DFT results

According to r²SCAN+rVV10, a neutral interstitial O atom in LaPdAl11 (space group P-1, no. 2) (26 atoms/cell) has a density of states within about 0.4 eV of the Fermi energy of 0.359 states/eV per atom. According to vdW-DF2, an Al-on-Sn substitution (next to 4 Ag and 8 Cu) in Ag3Cu3Sn2 (space group P4mm, no. 99) (1 out of 8) has a density of states within about 0.4 eV of the Fermi energy of 0.279 states/eV per atom. According to DFT (LDA), a neutral W vacancy (5-fold site) in Ta2W2S7Te (space group P1) (24-atom cell) has a density of states within about 0.4 eV of the Fermi energy of 0.387 states/eV per atom. According to DFT (PBEsol), Fe3Ge (space group Pm-3m) has a density of states within about 0.4 eV of the Fermi energy of 0.931 states/eV per atom, a spin polarization near the Fermi level of -52.17 % and a largest on-site spin moment of 2.120 μB. As measured, it has an ordered moment of 2.2 μB (for Fe, by magnetisation measurements). According to DFT (PBEsol), CoPtSi (space group P4/nmm, no. 129) has a density of states within about 0.4 eV of the Fermi energy of 0.860 states/eV per atom. At the DFT (PBEsol) level, a Co-on-Ni substitution (site 2 of 3) in Fe3Pt2Ni5 (space group P4/mmm, no. 123) (20% Co doping) shows a density of states within about 0.4 eV of the Fermi energy of 1.114 states/eV per atom, a spin polarization near the Fermi level of -43.28 %, a total magnetization of the cell of 12.72 μB and a largest on-site spin moment of 2.738 μB. According to r²SCAN+rVV10, Fe13Ge3 (space group Pm-3m) has a density of states within about 0.4 eV of the Fermi energy of 0.642 states/eV per atom, a spin polarization near the Fermi level of -43.90 % and a largest on-site spin moment of 2.862 μB. According to DFT (r2SCAN), Mn substituting for Ti (site 1 of 3) in Ti4Ni3 (space group R-3) (1 in 16) has a density of states within about 0.4 eV of the Fermi energy of 1.094 states/eV per atom.